HfV2TiO8 (Cmm2) | PET-OMat-S (machine-learned potential) | volume 11 Å³/atom
Ti3MoSi2C6 (#5), +2% (001) biaxial strain | DFT (PBEsol) | volume 12 Å³/atom
PbSi2N4 (#6) | GFN1-xTB (tight binding) | volume 13 Å³/atom
Fe3Pd (#12) | DFT (PBEsol) | volume 12 Å³/atom [lab value: Fe3Pd (Pm-3m): volume 13.91 Å³/atom (diffraction)]
Os (P63/mmc), at 5 GPa | LAK | volume 14 Å³/atom [lab value: Os (P63/mmc) at ambient pressure: volume 13.98 Å³/atom (diffraction)]
PtNiGeSi (#6), -0.75% [010] uniaxial strain | PET-OMat-S (machine-learned potential) | volume 14 Å³/atom
Ni5AuSn2 (#38), -1.5% [010] uniaxial strain | PET-OMat-S (machine-learned potential) | volume 14 Å³/atom
ZrSi7C8 (#156) | MACE-MPA-0 (machine-learned potential) | volume 11 Å³/atom
3C-carborundum (#216) | MACE-MPA-0 (machine-learned potential) | volume 11 Å³/atom [lab value: volume 10.35 Å³/atom (diffraction)]
mercury(II) telluride (HgTe) (#216), +1.6% [001] uniaxial strain | Stillinger-Weber (force field) | volume 34 Å³/atom [lab value: unstrained HgTe (F-43m): volume 34.01 Å³/atom (diffraction)]
titanium disulphide (TiS2) (#164) | r2SCAN+rVV10 | volume 19 Å³/atom [lab value: volume 19.14 Å³/atom (diffraction)]
α-ZrSi (Pnma), -2.4% biaxial strain in the (001) plane | PET-MAD-S 1.6 (machine-learned potential) | volume 17 Å³/atom [lab value: unstrained ZrSi (Pnma): volume 17.41 Å³/atom (diffraction)]